Calculated properties

PET-OMat-S (machine-learned potential) run on HfO4Ti in C2/m, +1% biaxial strain in the (010) plane finished: strain energy = 2.638 meV per atom, avg. in-plane stress (+ = tension) = 3.181 GPa
revPBE run on HfN2Ta in P-6m2 finished: density of states N(E) averaged over approximately E_F ± 0.2 eV = 0.332 states/eV per atom
PET-OMat-S (machine-learned potential) run on Al2MgS2Se2 in C2 finished: enthalpy of formation = -1.09 eV/atom
r²SCAN run on Mg3Au in P63/mmc, on the lattice of Mg3Ir finished: mean nearest-neighbour distance = 2.655 Å, mean Au-site bond distance (CN = 11) = 2.830 Å
WC run on GaInSeTe in P2/m, at 2 GPa finished: density of states N(E) averaged over approximately E_F ± 0.4 eV = 0.372 states/eV per atom
LAK run on Cu9Ni in P-6m2 finished: density of states N(E) averaged over approximately E_F ± 0.2 eV = 0.379 states/eV per atom, spin polarization near the Fermi level = -18.18 %, maximum spin magnetic moment on a single atom = 0.546 μB
GW (G0W0 from PBEsol) run on PbSi3C4 in P3m1, +1.5% uniaxial strain along [11-20] finished: computed band gap E_g = 0.83 eV
PET-OMat-S (machine-learned potential) run on antifluorite Ag2Te finished: atomic volume = 25.6 A^3/atom [experimental value: Ag2Te (P21/c): volume 22.56 Å³/atom (297 K, diffraction)]
PBEsol run on HfZr3O8 in C222 (remark: doubtful) finished: directionally averaged hole effective mass (harmonic mean) = 1.148 m_e
PBE run on BiGaIn2O6 in R3 finished: effective mass of electrons = 0.58 m_e
r²SCAN run on BaO6Pb2Sr in Pmma, Pmma order with 33% unlike pairs finished: ΔE relative to the Imm2 configuration = 1.916 meV per atom
revTPSS run on Ni in Fm-3m finished: density of states N(E) averaged over approximately E_F ± 0.2 eV = 1.461 states/eV per atom, average electron speed at the Fermi level = 3.100 10⁵ m/s, spin polarization near the Fermi level = -77.57 %, maximum spin magnetic moment on a single atom = 0.670 μB [experimental value: ordered moment 0.6 μB (fcc, for Ni, 0 K, neutron diffraction)]
PBEsol run on C2MoSi in P3m1, +0.75% biaxial strain in the (0001) plane finished: computed band gap E_g = 0.00 eV
MACE-MPA-0 (machine-learned potential) run on PdSe in P63/mmc finished: enthalpy of formation = -0.26 eV/atom
PBE run on MnSb in P63/mmc finished: density of states N(E) averaged over approximately E_F ± 0.2 eV = 0.685 states/eV per atom, spin polarization near the Fermi level = -21.79 %, maximum spin magnetic moment on a single atom = 2.931 μB [experimental value: ordered moment 3.3 μB (NiAs type, powder, for Mn, 293 K, magnetic form factor extrapolated to zero scattering vector, neutron diffraction)]
PBEsol run on zinc-blende GaP in F-43m, at 4 GPa finished: bulk modulus K = 102 GPa [experimental value: GaP (F-43m) at ambient pressure: bulk modulus 91.43 GPa]
PBE run on CuFPPb in P4/mmm, on the lattice of SnCuPF finished: density of states N(E) averaged over approximately E_F ± 0.2 eV = 0.174 states/eV per atom, average electron speed at the Fermi level = 11.21 10⁵ m/s
PBEsol run on MgNi3O4 in R-3m, +1.2% biaxial strain in the (11-20) plane finished: maximum spin magnetic moment on a single atom = 1.260 μB, strain energy = 2.439 meV per atom, avg. in-plane stress (+ = tension) = 3.960 GPa
PET-OMat-S (machine-learned potential) run on NSiTa2 in P4/mmm finished: C44 = 41.60 GPa, Poisson's ratio (Hill) = 0.354, v_L (polycrystal) = 5.316 km/s, transverse acoustic velocity v_T in polycrystalline form = 2.527 km/s, Debye temperature (elastic) = 350.8 K
rVV10 run on C3HfSi2 in P3m1 finished: atomic volume = 11.7 A^3/atom
PBE run on HgO3Zn2 in P3m1 finished: enthalpy of formation = -0.97 eV/atom
r²SCAN run on Sn in Pm-3m finished: atomic volume = 28.6 A^3/atom [experimental value: Sn (I41/amd): volume 27.05 Å³/atom (diffraction)]
PBEsol run on wurtzite AlN in P63mc, -2.4% uniaxial strain along [11-20] finished: average transverse strain = 0.592 %
PBEsol run on ScInN2 in P4/mmm finished: crystal density = 6.540 g cm⁻³, mean nearest-neighbour distance = 2.276 Å, length of lattice vector a = 3.219 Å, lattice parameter c = 4.603 Å, mean In-site bond distance (CN = 6) = 2.284 Å
PBEsol run on Cd3Hg3S5Se in Cm finished: atomic volume = 25.7 A^3/atom
PET-MAD-S 1.6 (machine-learned potential) run on GaN finished: bulk modulus K = 189 GPa [experimental value: bulk modulus 207 GPa (wurtzite, single crystal, X-ray diffraction)]
LDA run on CsCl-type CoSi in Pm-3m finished: density of states N(E) averaged over approximately E_F ± 0.2 eV = 0.966 states/eV per atom, average electron speed at the Fermi level = 2.737 10⁵ m/s, spin polarization near the Fermi level = -26.07 %, maximum spin magnetic moment on a single atom = 0.185 μB
MACE-MPA-0 (machine-learned potential) run on Al5CuNi4 in P-6m2 finished: lowest optical phonon frequency at Γ (imaginary shown as negative) = 61.17 cm⁻¹
optB88-vdW run on Sn2SSe3 in P-6m2 finished: computed band gap E_g = 0.00 eV
r²SCAN run on S6SeSn2TaTeV in P3m1, +2.4% biaxial strain in the (0001) plane finished: magnetic moment = 0.15 μ_B/atom
MACE-MPA-0 (machine-learned potential) run on In3P2As in Imm2 finished: atomic volume = 27.6 A^3/atom
PBEsol run on GeSn2Te3 in P-3m1, -1% biaxial strain in the (11-20) plane finished: (11-20) out-of-plane strain = 0.789 %